Calculated properties

Calculations on BaCa2MnPHF4 in R-3m with HSE yield a calculated Eg^dir of 1.55 eV. Calculations on Cs₄(CN)Br₃ in Aem2 with HSE yield a calculated Eg^dir of 5.78 eV. With r2SCAN+U, we obtain for ScB₃O₆ in P6₃/mmc a calculated Eg^dir of 3.71 eV. Calculations on spinel MgSc₂Se₄ in Fd3̄m with HSE yield a calculated Eg^dir of 2.03 eV. Measurements on it find an optical gap of 2.3 eV (a weak edge, below a stronger one near 2.8 eV, at 295 K, from a Tauc plot of absorption, on a powder).